DFT results

[r²SCAN] Sc4ZrTaCo6 [I4/mmm]: volume = 15.6 Å³ per atom
[PET-OMat-S (machine-learned potential)] Al3Cu2CoZrSc2 [#38]: volume = 16.5 Å³ per atom
[N12] NbTaTi4P2 [#38]: volume = 14.9 Å³ per atom
[GGA-PBEsol] CoFeSr2N4 [#36]: volume = 13.6 Å³ per atom
[MACE-MPA-0 (machine-learned potential)] TaNb3Ru4 [I4/mmm]: volume = 16.0 Å³ per atom
[MACE-MPA-0 (machine-learned potential)] Mn3Cr4Fe3CoSi5 [R3m]: volume = 11.2 Å³ per atom
[r²SCAN] V6GeAs [#200]: volume = 13.2 Å³ per atom
[GGA-PBEsol] Ga2Pt2CaBa [#164]: volume = 22.6 Å³ per atom
[GGA-PBEsol] Zn4RuSc2 [#129]: volume = 15.7 Å³ per atom
[PET-OMat-S (machine-learned potential)] Mo2TiZrGe2 [#31]: volume = 16.8 Å³ per atom
[SCC-DFTB (tight binding)] metallic silver [#225]: volume = 19.3 Å³ per atom [lab value: volume 17.06 Å³/atom (diffraction)]
[SevenNet-l3i5 (machine-learned potential)] Zn6Ag2Ir [#12]: volume = 15.2 Å³ per atom